{"compound": "In3Sn2PbSb3", "space_group": "R3", "method": "r2SCAN", "calculated density [g/cm3]": 7.144, "mean nearest-neighbour (NN) spacing [Å]": 3.016, "lattice parameter along the a axis [Å]": 7.503, "lattice constant c [Å]": 16.51, "average nearest-neighbor distance around Sn (CN = 6) [Å]": 3.093, "average nearest-neighbor distance around Pb (CN = 6) [Å]": 3.185}
{"compound": "lonsdaleite (C)", "space_group": "P63/mmc", "method": "WC", "average volume per atom [Å3/atom]": 5.8, "measured": "volume 5.56 Å³/atom (diffraction)"}
{"compound": "K2TlPO4", "space_group": "I-42m, no. 121", "method": "HSE06", "remark": "without LO-TO splitting", "highest optical phonon frequency at Γ [1/cm]": 992}
{"compound": "Mg2Cd2SeS3", "space_group": "P1, no. 1", "method": "optPBE-vdW", "average volume per atom [Å3/atom]": 24.6}
{"compound": "In4NAs2Sb", "space_group": "I-4", "method": "PET-MAD-S 1.6 (machine-learned potential)", "remark": "without LO-TO splitting", "highest optical phonon frequency at Γ [1/cm]": 456}
{"compound": "KAlSe2O8", "space_group": "C2/m, no. 12", "method": "PBEsol", "theoretical E_g (direct) [eV]": 3.485}
{"compound": "AgHgSbO4", "space_group": "I-4, no. 82", "method": "PBEsol", "ΔH_f [eV per atom]": -0.62}
{"compound": "Sr2In2Al2Te5Se3", "space_group": "P1, no. 1", "method": "r2SCAN", "average volume per atom [Å3/atom]": 33.3}